r2SCAN gives MnAu₆Zn (I4mm, No. 107) a formation enthalpy of -0.17 eV per atom. r2SCAN+rVV10 predicts that SiO2 (C2/m) (no spin) has an average volume per atom of 13.8 A^3/atom. In the lab, SiO2 (P3121) shows a volume of 12.56 Å³/atom (diffraction). r2SCAN predicts that SrRuO₅ (Cc, No. 9) has a formation enthalpy of -1.36 eV per atom. r2SCAN+rVV10 gives ScInSe₃ (R3m, No. 160) a computed min. direct gap of 1.37 eV. r2SCAN predicts that TaFe₃ (P4/mmm, No. 123) has a net spin moment of 1.29 μB per atom. r2SCAN predicts that MnHfN₂ (P2/c, No. 13) has a net spin moment of 0.00 μB per atom. HSE06 predicts that BaReO₃ (C2/m, No. 12) has a net spin moment of 0.00 μB per atom. r2SCAN predicts that the TiMnH (103) surface (P4/mmm, No. 123) has a γ_surf of 1.80 J/m2. r2SCAN+rVV10 gives strontium triarsenide (C2/m, No. 12) a D_calc of 5.19 g/cm^3, a decomposition energy ΔEd (compound minus competing phases) of -49 meV/atom, a cohesion energy of 3.53 eV per atom and a N(EF) of 0.06 per eV per atom. r2SCAN gives NaFe2O5 (Cmcm) a formation enthalpy of -1.43 eV per atom. r2SCAN gives Co₂HfO₆ (P-31m, No. 162) a formation enthalpy of -1.93 eV per atom. r2SCAN predicts that ScF3 (Pnma) has a D_calc of 3.98 g/cm^3, a decomposition energy ΔEd (compound minus competing phases) of 33 meV/atom and a cohesion energy of 5.89 eV per atom. Experiment gives it a density of 4 g/cm³ (ScF3(II), orthorhombic, X-ray density, metastable phase made at 100 kbar). Experiment gives ScF3 (Pm-3m) a cohesive energy of 5.86 eV per atom (heats of formation). r2SCAN predicts that CrV2O7 (C2/c) has a D_calc of 4.46 g/cm^3, a decomposition energy ΔEd (compound minus competing phases) of 60 meV/atom, a cohesion energy of 5.61 eV per atom and a N(EF) of 0.08 per eV per atom. r2SCAN predicts that ScMoN₂ (Fd-3m, No. 227) (NSP calculation) has a D_calc of 6.71 g/cm^3, a cohesion energy of 6.10 eV per atom and a N(EF) of 0.378 per eV per atom. r2SCAN+U predicts that LaCo₂F₇ (P2₁/c, No. 14) has a net spin moment of 0.00 μB per atom. r2SCAN+U+rVV10 predicts that Co₂HfSnO₆ (I4₁22, No. 98) has a maximum local magnetic moment of 2.59 Bohr magnetons, a magnetization of 0.30 T and an energy change from FM to the most stable non-FM ordering of -18 meV per magnetic atom.